Computed values

r2SCAN gives AgTi (Pm-3m) a density of states within about 0.2 eV of the Fermi level of 0.760 states/eV per atom, a mean Fermi velocity of 3.760 10⁵ m/s, a spin polarisation near the Fermi level of 10.34 % and a largest spin moment on one atom of 0.922 μB.

r2SCAN predicts that CdCl$_{4}$K$_{2}$ (C2/m) has an energy of formation of -1.86 eV per atom.

r2SCAN gives Ca2NiN2 (C2/m) (-0.5% uniaxial strain along [010]) a density of states within about 0.2 eV of the Fermi level of 0.250 states/eV per atom.

rVV10 gives C$_{16}$H$_{30}$Si$_{2}$ (P-1) (at p = 1 GPa) a lowest optical phonon at the zone centre (negative if imaginary) of 59.55 cm⁻¹.

r2SCAN predicts that Cd$_{3}$S$_{2}$Se (R3m) has an elastic constant C33 of 89.62 GPa, an elastic constant C44 of 13.92 GPa, a Poisson's ratio (Hill average) of 0.370, a longitudinal speed of sound in a polycrystal of 3.960 km/s, a transverse speed of sound in a polycrystal of 1.797 km/s and an elastic Debye temperature of 202.3 K.

r2SCAN predicts that Al$_{3}$As$_{7}$Ga$_{2}$In$_{2}$ (R3m) has an energy of formation of -0.49 eV per atom.

PBEsol predicts that F$_{6}$InMnV (P312) has an energy of formation of -2.35 eV per atom.

PBEsol predicts that BaRu2GeP (I4mm) has a density of states within about 0.2 eV of the Fermi level of 0.428 states/eV per atom, a shear modulus (Hill average) of 52.97 GPa, a Young's modulus (Hill average) of 130.1 GPa, an elastic constant C11 of 186.5 GPa, an elastic constant C12 of 83.27 GPa and an elastic constant C13 of 52.19 GPa.

SevenNet-l3i5 (machine-learned potential) predicts that Ge$_{6}$MnNi$_{4}$ (I-42m) (remark: without LO-TO splitting) has a top optical phonon of 296 cm⁻¹.

HSE06 gives ordered Mg$_{0.25}$Zn$_{0.5}$Hg$_{0.25}$S$_{0.25}$Te$_{0.75}$ (Pm) a theoretical smallest direct gap of 1.142 eV.

r2SCAN gives GaSe (Fm-3m) a volume of 20.5 Å³ per atom. Measurements on GaSe (P63/mmc) find a volume of 24.24 Å³/atom (diffraction).

G0W0+BSE gives Bi$_{2}$O$_{7}$Si$_{2}$ (C2/m) a refractive index at 589 nm with excitons of 2.066.

MACE-MPA-0 (machine-learned potential) gives NbO$_{8}$ScTaY (P2) (+2% axial strain in the [100] direction) a volume of 12.7 Å³ per atom.

SCAN+rVV10 gives PTe (Cmcm) (remark: doubtful: it includes the strain energy of another functional's geometry) an energy of formation of 0.42 eV per atom.

r2SCAN-L gives CsCl-type RuTa (at p = 4.5 GPa) a density of states within about 0.2 eV of the Fermi level of 1.571 states/eV per atom and a mean Fermi velocity of 3.375 10⁵ m/s.

DD-RSH-CAM gives O$_{9}$P$_{2}$Ti$_{2}$ (P2$_{1}$/c) (+0.8% axial strain in the [010] direction) a theoretical band gap of 7.40 eV.

r2SCAN predicts that Fe$_{3}$Mn$_{13}$ (Amm2) ((100) biaxial strain, ε = -1.2%) (remark: doubtful: it relaxed to a cell whose proportions differ from the given one's by over 8%) has a net moment of 3.56 μB per atom.

r2SCAN+rVV10 gives ordered Ga$_{0.8}$Al$_{0.2}$P$_{0.4}$As$_{0.6}$ (Imm2) a mean electron mass of 0.35 electron masses.

SevenNet-0 (machine-learned potential) predicts that CuMnSb$_{2}$Y (I-4m2) (remark: not the ground state) has a shear modulus (Hill average) of 8.48 GPa, a Young's modulus (Hill average) of 24.34 GPa, an elastic constant C11 of 86.67 GPa, an elastic constant C12 of 72.18 GPa, an elastic constant C13 of 51.98 GPa and an elastic constant C33 of 63.97 GPa.

rMS-RPBEl gives Mn$_{2}$O$_{6}$TiZn (R3) ((0001) biaxial strain, ε = +1.5%) a net moment of 0.20 μB per atom.

LDA gives ordered GaTe$_{0.5}$Se$_{0.5}$ (P3m1) (P3m1 configuration, 33% heteroatomic pairs) (remark: doubtful: it includes the strain energy of another functional's geometry) an energy relative to the P-6m2 order with 33% unlike pairs of 0.803 meV/atom.

PBEsol gives Ca$_{2}$F$_{2}$O$_{3}$Ti (P4/nmm) (using the Sr$_{2}$TiO$_{3}$F$_{2}$ cell parameters) a mean electron mass of 0.85 electron masses.

GW (G0W0@r2SCAN) predicts that Ag$_{2}$Ca$_{2}$SSe$_{4}$Zr (Cm) has a theoretical smallest direct gap of 1.375 eV.

PBEsol gives ordered Zr$_{0.5}$Ti$_{0.5}$Ir$_{2}$Cu (P4/mmm) a volume of 14.1 Å³ per atom.

r2SCAN predicts that CuGaHg$_{2}$S$_{4}$ (I-42m) (remark: without LO-TO splitting) has a top optical phonon of 320 cm⁻¹.

LDA predicts that GeO$_{5}$PbTi (C2/c) has a theoretical band gap of 1.87 eV.

r2SCAN gives Au$_{4}$In$_{2}$Mg (I4/mmm) a volume of 20.4 Å³ per atom.

r2SCAN predicts that AuBi$_{8}$Pt$_{3}$ (R-3) has a density of 12.81 g/cm³, a mean distance to the nearest neighbour of 2.799 Å, a lattice constant a of 9.673 Å, a lattice constant c of 11.78 Å and a mean distance from the Bi site to its 4 nearest neighbours of 2.879 Å.

rev-vdW-DF2 predicts that I$_{2}$Zr (R-3) has an energy of formation of -1.13 eV per atom. As measured, I2Zr (phase not stated) has a formation enthalpy of -259 kJ/mol (298 K).

SCAN gives AlGaInIr$_{2}$PdTa$_{3}$ (Pm) a density of states within about 0.2 eV of the Fermi level of 0.450 states/eV per atom.

PBEsol predicts that Au$_{2}$Co$_{6}$In$_{3}$Pd (P3m1) has a volume of 15.0 Å³ per atom.

r2SCAN gives LaNi$_{6}$Pt$_{4}$Y (Immm) (ferromagnetically ordered) (remark: doubtful) a volume of 15.8 Å³ per atom.